| Crystal | Space group | System | Method | Remark | Result | experiment |
|---|---|---|---|---|---|---|
| La4BiSb3 | Pm-3m | - | PBE+D3(BJ) | - | volume per atom 34 Å³/atom | - |
| ordered Mg0.4Zn0.6O | No. 160 | +2.4% (0001) biaxial strain | rigid-ion Morse (force field) | - | volume per atom 12 Å³/atom | - |
| Hf3Zr2C4N | No. 8 | -2% (100) biaxial strain | DFT-PBEsol | - | maximum first-shell Zr–neighbour separation r_max 2.324 angstrom; ε⊥ (normal to the (100) plane) 1.045 % | - |
| AgCoSbF6 | No. 102 | - | PBE+U | - | ΔEf -2.2 eV/atom | - |
| tetradymite-type Sb2SeTe2 | - | +2.4% axial strain in the [0001] direction | DFT (LDA) | without LO-TO splitting | highest optical phonon frequency at Γ 183 cm-1 | unstrained Sb2SeTe2 (rhombohedral tetradymite-type, R-3m): highest zone-centre phonon 168 cm⁻¹ (300 K, polarised micro-Raman) |
| ordered Si0.25Ge0.75 | No. 187 | +2% axial strain in the [1-100] direction | B3PW91 | - | calculated band gap 1.1 eV | - |
| BaPO3 | No. 14 | - | DFT-PBEsol | - | calculated direct gap Eg,dir 5.182 eV | - |
| In3PAs2 | No. 25 | - | DFT (r2SCAN) | - | maximum first-shell P–neighbour separation r_max 2.580 angstrom | - |
| HfSeTe | - | sheet | hybrid DFT (HSE06) | - | calculated direct gap Eg,dir 1.414 eV | - |
| Ga4TeSeS2 | No. 156 | - | HSE06@PBE | - | calculated band gap 0.9 eV | - |
| ordered Na0.25Li1.75O | No. 8 | - | DFT-PBEsol | - | volume per atom 9 Å³/atom | - |
| zinc-blende BP | F-43m | - | PET-OMat-S (machine-learned potential) | - | volume per atom 12 Å³/atom | volume 11.68 Å³/atom (diffraction) |